Crystal & Symmetry & System & Functional & Remark & Result & measured \\
\hline
W$_{2}$Se$_{3}$Te & P3m1 & phosphorus-on-tellurium substitution (P$_{Te}$), 1 in 4 & r2SCAN+rVV10 & doubtful: the moment doesn't fit the electron count, so bands are partly filled on this k-mesh & total spin magnetic moment of the cell 0.875 μ_B; maximum local spin moment 0.120 μ_B & - \\
GeSb2Se2Te2 & R3m & sheet, 2 layers & DFT-HSE06 & doubtful & work function φ 6.3 eV & - \\
BSb & - & germanium-on-boron substitution (Ge$_{B}$) in a sheet, 1 in 16 & DFT-PBEsol & - & conduction band minimum below the vacuum level 4.6 eV & - \\
Ni$_{3}$CuSn$_{2}$ (11-20) & P-6m2 & 8.6 Å film & SevenNet-0 (machine-learned potential) & - & γ$_{surf}$ 0.5 J/m² & - \\
SnPtS$_{2}$Se$_{2}$ & P3m1 & neutral oxygen interstitial (O$_{i}$), 24-atom cell & r2SCAN+D3(BJ)-ATM & - & theoretical widest gap in the density of states around E$_{F}$ 0.684 eV; theoretical E$_{LUMO}$ − E$_{HOMO}$ 0.684 eV & - \\
Na$_{2}$ReIBr$_{5}$ & - & 2D sheet & DFT-HSE06 & - & net spin moment 0.3 μB per atom & - \\
hcp Cu & - & - & DFT-PBE & - & average volume per atom 12 A^3/atom & Cu (Fm-3m): volume 11.79 Å³/atom (293 K, diffraction) \\
Ga$_{2}$AlN$_{2}$As & P3m1 & carbon-on-nitrogen substitution (C$_{N}$) (next to 4 Ga), 1 in 8 & MACE-MPA-0 (machine-learned potential) & - & ΔE$_{sub}$ 1.7 eV & - \\
Mo$_{6}$PtAl & Pm-3 & neutral platinum-on-aluminum antisite defect (Pt$_{Al}$), 32-atom cell & DFT-PBEsol & - & density of states N(E) averaged over approximately E$_{F}$ ± 0.4 eV 0.744 states/eV per atom & - \\
CSi$_{3}$ & Cm & - & PET-OMAD-S (machine-learned potential) & - & average volume per atom 14 A^3/atom & - \\
GaAl$_{5}$As$_{6}$ & C2/m & neutral gallium-on-aluminum antisite defect (Ga$_{Al}$) (site 3 of 3), 36-atom cell, from the pure elements & DFT-PBE & - & E$_{form}$ 0.6 eV & - \\
SnPbS$_{2}$ & P4/mmm & - & revPBE & doubtful: it includes the strain energy of another functional's geometry & mixing enthalpy with respect to Fm-3m PbS and Fm-3m SnS 6.796 meV atom⁻¹ & - \\
Cd$_{3}$Hg$_{3}$S$_{5}$Se & P3m1 & - & PBEsol+D3(BJ) & - & ΔH$_{f}$ -0.4 eV per atom & - \\
Li$_{4}$BrCl$_{3}$ & Pm-3m & - & DFT-PBE & - & CBM effective mass 0.44 m0 & - \\
Si & Cmcm & - & Tersoff (force field) & - & largest normal-mode wavenumber at the simulation cell's Brillouin-zone center 536.1 1/cm & - \\
ZnSe (110) & - & 10.0 Å film & DFT-PBE & doubtful: it includes the strain energy of another functional's geometry & γ$_{surf}$ 0.3 J/m² & surface energy 0.6 J/m² ((110) face, fracture energy, fracture experiments) \\